At the DFT (PBEsol) level, hcp Hf (remark: doubtful) shows a phonon-limited in-plane resistivity ρ$_{ab}$ at 300 K of 30.70 μΩ cm and an electron-phonon coupling constant λ of 0.412. When Hf (P63/mmc) is measured, the resistivity is 32 μΩ cm (hexagonal, single crystal, in the basal plane, 273 K) and the electron–phonon coupling constant is 0.34 (empirical, from tunnelling, Tc and specific heat). According to SevenNet-l3i5 (machine-learned potential), tetragonal Al$_6$WZr in P4/mmm, No. 123 (remark: without LO-TO splitting) has a top zone-centre optical mode of 346 cm⁻¹. According to DFT (PBE), B3 AlSb (biaxially strained by -1.5% in the (110) plane) has an atomic volume of 30 Å3/atom. Measurements on unstrained AlSb (F-43m) find a volume of 28.86 Å³/atom (diffraction). At the DFT (PBEsol) level, rocksalt BaSe in Fm-3m, No. 225 (under an applied pressure of 1 GPa) shows a G$_H$ of 24.07 GPa, a Young's modulus E in the Hill approximation of 61.23 GPa, an elastic constant C$_{11}$ of 105.9 GPa, an elastic constant C$_{12}$ of 14.16 GPa and an elastic constant C$_{44}$ of 15.16 GPa. At the DFT (r2SCAN) level, Ti2AlN in P63/mmc shows an atomic volume of 13 Å3/atom. According to TPSS, rhombohedral BAlP$_2$ in R3m, No. 160 has an average electron effective mass of 0.32 m₀. According to DFT (PBEsol), trigonal Al$_3$P$_2$As in P3m1, No. 156 has a bulk modulus B of 82 GPa. According to PBEsol on HSE06 bands + spin-orbit coupling, tetragonal GeO$_2$ has an isotropically averaged electron mobility μ$_e$ at 300 K of 402.2 cm² V⁻¹ s⁻¹, a μ$_e$ in the basal plane at 300 K of 351.2 cm² V⁻¹ s⁻¹ and a 300 K electron mobility along the crystallographic c-axis of 504.1 cm² V⁻¹ s⁻¹. At the GW (G₀W₀@PBEsol) level, cubic BP (biaxially strained by -1.5% in the (111) plane) shows a calculated band gap E$_g$ of 1.8 eV. Experiment gives unstrained BP (F-43m) a band gap of 2.1 eV (indirect). According to WC, TaAl2 in P6/mmm has a DOS within ~0.2 eV of E$_F$ of 0.633 states/eV per atom and an average v$_F$ of 4.094 10⁵ m/s. At the DFT (PBEsol) level, hexagonal NbV$_2$HfN$_4$ in P-6m2, No. 187 (remark: without LO-TO splitting) shows a top zone-centre optical mode of 689 cm⁻¹. According to DFT (PBEsol), tetragonal GaAlCdS$_4$ in I-4, No. 82 has a transverse sound velocity v$_t$ of the polycrystalline aggregate of 2.507 km s⁻¹ and a θ$_D$ from elastic constants of 296.0 K.